Simulation summary

crystal; space group; system; expt.; theory; remark; calculated band gap [eV]
GaAl3N4; P-4m2; -; Al0.75Ga0.25N (alloy, wurtzite, P63mc): band gap 5.25 eV (film, 300 K, deep-UV photoluminescence); evGW0@PBEsol; -; 4.60
In4NAs3; Amm2; (001) biaxial strain, ε_∥ = -2.25%, ε_⊥ = 0; -; hybrid DFT (HSE06); -; 0.00
MgZnS2; P3m1; at 2 GPa; -; B3LYP; -; 4.07
Rb2PbGeBr6; R-3; at 3 GPa; -; DD-PBE0; -; 2.11
α-titanium; P63/mmc; -1% [11-20] uniaxial strain; unstrained Ti (P63/mmc): band gap 0 eV (a metal, no gap); hybrid DFT (HSE06); -; 0.00
K2HfTeO6; Fm-3m; +2.4% [001] uniaxial strain; -; B3PW91; -; 4.28
Rb2HgSe2; I4/mmm; -; -; evGW@r2SCAN; -; 4.00
Ge4Si3C; Pm; under biaxial strain of -2.4% in the (100) plane; -; HSE12; -; 0.00
Ta3Al5; Fmm2; -; -; DFT (r2SCAN); -; 0.00
Lu3Al; Pm-3m; lattice parameters set to La3Al values; -; mBEEF; -; 0.00
PtCu2Al; P2/m; -; -; hybrid DFT (HSE06); -; 0.00
ordered Mg0.2Zn0.8Se0.2Te0.8; Imm2; -; -; hybrid DFT (HSE06); -; 2.26
BaIrRhO6; P312; -; -; hybrid DFT (HSE06); doubtful; 0.47
In2Ga2AlP5; I-4m2; on the lattice of In2Ga2AlAs5; -; hybrid DFT (HSE06); -; 1.46
TiNi2; Fd-3m; -; -; hybrid DFT (HSE06); -; 0.00
Ga4AlP2Bi3; R3m; -; -; HISS; -; 0.00